DFT results

Calculations on orthorhombic Sn4Cu (No. 68) with r2SCAN yield a volume per atom of 24.0 Å³ per atom.
Calculations on trigonal ordered ZrSe1.5Te0.5 (No. 156) with rev-vdW-DF2 yield a volume per atom of 26.8 Å³ per atom.
Calculations on cubic SnIrZrLi (No. 216) with r2SCAN+D3(BJ) yield a volume per atom of 16.6 Å³ per atom.
Calculations on baddeleyite-type TaNO with optB88-vdW yield a volume per atom of 10.9 Å³ per atom. When it is measured, the volume is 10.76 Å³/atom (diffraction).
Calculations on cubic BiAgCaBa (No. 216) with MACE-MPA-0 (machine-learned potential) yield a volume per atom of 33.7 Å³ per atom.
Calculations on cubic ordered Sr0.75Ca0.25Cl2 (No. 221) with mBEEF yield a volume per atom of 28.5 Å³ per atom.
With MACE-MPA-0 (machine-learned potential), we obtain for rhombohedral Sb4Al3PAs6 (No. 160) a volume per atom of 31.0 Å³ per atom.
Calculations on stannite ZnCu2GeS4 (No. 121) with PBEsol yield a volume per atom of 18.2 Å³ per atom.
Calculations on phi-In2Ag (No. 140) (-4.5% biaxial strain in the (110) plane) with vdW-DF-cx yield a volume per atom of 21.1 Å³ per atom. In the lab, unstrained In2Ag (I4/mcm) shows a volume of 22.17 Å³/atom (diffraction).
Calculations on hexagonal ZnZr5 (No. 189) with PET-OMAD-S (machine-learned potential) yield a volume per atom of 20.9 Å³ per atom.
With r2SCAN, we obtain for LaPd2Al (R-3m) a volume per atom of 20.9 Å³ per atom.
Calculations on rhombohedral ordered Cd0.75Zn0.25Se0.5Te0.5 (No. 160) with optPBE-vdW yield a volume per atom of 31.7 Å³ per atom.
Calculations on ZrTi3C4 (Cmmm) with HSE03 yield a volume per atom of 10.8 Å³ per atom.
Calculations on cubic Li3PO4 (No. 215) with revTPSS yield a volume per atom of 15.2 Å³ per atom. Experiment gives Li3PO4 (Pnma) a volume of 9.89 Å³/atom (diffraction).
Calculations on orthorhombic Al4Au3Pt3Ca2 (No. 65) with HSE06 yield a volume per atom of 18.5 Å³ per atom.
With HSE12, we obtain for tetragonal InCuPd2 (No. 139) a volume per atom of 15.3 Å³ per atom.